Crystal  Symmetry  Functional  Result  observed
Al4PAs3  P-4m2  r2SCAN  c13 58.71 GPa; c33 121.5 GPa; c44 59.79 GPa; polycrystalline Poisson's ratio ν (Hill average) 0.257; hardness (Vickers, empirical estimate) 6.999 GPa; polycrystalline P-wave velocity 6.472 km/s  -
Sn4S5Se3  R3m  MACE-MPA-0 (machine-learned potential)  B0 35 GPa  -
barium strontium zirconium oxide (BaSr2Zr3O9)  P-3m1  rigid-ion Morse (force field)  B0 181 GPa  -
cerium telluride (CeTe)  Fm-3m  HSEsol  maximum local spin moment 0.979 μ_B  ordered moment 0.3 μB (for Ce)